With EAM (force field), we obtain for Fe₄Co₃Pt in P4/mmm, #123 (remark: doubtful: it relaxed to a cell whose proportions differ from the given one's by over 8%; without LO-TO splitting) a top zone-centre optical mode of 322 cm^-1. Calculations on WVN2 in P-3m1 with GGA-PBEsol (remark: without LO-TO splitting) yield a top zone-centre optical mode of 636 cm^-1. Calculations on CoCu in C2/m, #12 with EAM (force field) (remark: without LO-TO splitting) yield a top zone-centre optical mode of 300 cm^-1. With GGA-PBE, we obtain for hcp Li in P63/mmc (remark: without LO-TO splitting) a top zone-centre optical mode of 314 cm^-1. With EAM (force field), we obtain for L10 NiFe in P4/mmm (at 6 GPa) (remark: without LO-TO splitting) a top zone-centre optical mode of 543 cm^-1. Measurements on unstrained SiC (3C (zinc blende), F-43m) find a highest zone-centre phonon of 797.5 cm⁻¹ (292 K, FTIR reflectance). Calculations on 2H-SiC in P63mc (+2.4% biaxial strain in the (10-10) plane) with GFN1-xTB (tight binding) (remark: without LO-TO splitting) yield a top zone-centre optical mode of 670 cm^-1. Calculations on Sc3Al2N5 in Immm with GGA-PBEsol (remark: without LO-TO splitting) yield a top zone-centre optical mode of 705 cm^-1. In experiments on unstrained BP (zinc blende, F-43m), the highest zone-centre phonon is 794 cm⁻¹ (300 K, Raman scattering). With r²SCAN, we obtain for zinc-blende BP in F-43m (-1.5% uniaxial strain along [111]) (remark: without LO-TO splitting) a top zone-centre optical mode of 841 cm^-1. Calculations on NbOsO₄ in Cmmm, #65 with GGA-PBE (remark: without LO-TO splitting) yield a top zone-centre optical mode of 699 cm^-1. Calculations on AlGaN2 in P3m1 with GGA-PBEsol (remark: without LO-TO splitting) yield a top zone-centre optical mode of 700 cm^-1. Calculations on NbZr₄N₅ in Immm, #71 with SevenNet-0 (machine-learned potential) (remark: without LO-TO splitting) yield a top zone-centre optical mode of 446 cm^-1. Calculations on BaCaHf₂O₆ in I4mm, #107 with MACE-MPA-0 (machine-learned potential) (remark: without LO-TO splitting) yield a top zone-centre optical mode of 796 cm^-1. Calculations on InGaS₂ in R3m, #160 with PBE+D3(BJ) (remark: without LO-TO splitting) yield a top zone-centre optical mode of 323 cm^-1. Calculations on CuPt-ordered GaAlAs2 in R3m with GGA-PBEsol (remark: without LO-TO splitting) yield a top zone-centre optical mode of 358 cm^-1. Calculations on RuIrGeSi in P4mm (-1% biaxial strain in the (001) plane) with SevenNet-l3i5 (machine-learned potential) (remark: without LO-TO splitting) yield a top zone-centre optical mode of 332 cm^-1. With r²SCAN, we obtain for SnSi₅ in P3m1, #156 (remark: without LO-TO splitting) a top zone-centre optical mode of 494 cm^-1. With rev-vdW-DF2, we obtain for B2 MgSc (on the lattice of MgLu) (remark: without LO-TO splitting) a top zone-centre optical mode of 227 cm^-1. Calculations on L10 MgIn (-1% biaxial strain in the (110) plane) with AM05 (remark: without LO-TO splitting) yield a top zone-centre optical mode of 217 cm^-1. In experiments on CdS (F-43m), the highest zone-centre phonon is 246 cm⁻¹ (film, 4.1 nm, 100 K, in situ resonant Raman). With GGA-PBEsol, we obtain for wurtzite CdS (+6.75% shear strain between [0001] and [1-100]) (remark: without LO-TO splitting) a top zone-centre optical mode of 294 cm^-1. With MACE-MPA-0 (machine-learned potential), we obtain for Ni4NbZrSi4 in Cmmm (remark: without LO-TO splitting) a top zone-centre optical mode of 477 cm^-1. Experimentally, unstrained CuGaSe2 (I-42d) has a highest zone-centre phonon of 257 cm⁻¹ (polarised infrared reflectivity). With GGA-PBE, we obtain for chalcopyrite CuGaSe2 in I-42d (+1.5% biaxial strain in the (001) plane) (remark: without LO-TO splitting) a top zone-centre optical mode of 224 cm^-1. With PET-OMAD-S (machine-learned potential), we obtain for BaMgBi₂Sb₂ in Cm, #8 (remark: without LO-TO splitting) a top zone-centre optical mode of 258 cm^-1. With GGA-PBE, we obtain for ZnPb in Pm3̄m, #221 (remark: without LO-TO splitting) a top zone-centre optical mode of 82 cm^-1. With GGA-PBEsol, we obtain for ScCu₂InO₄ in C2/m, #12 (+3% uniaxial strain along [001], other dimensions held) (remark: without LO-TO splitting) a top zone-centre optical mode of 656 cm^-1.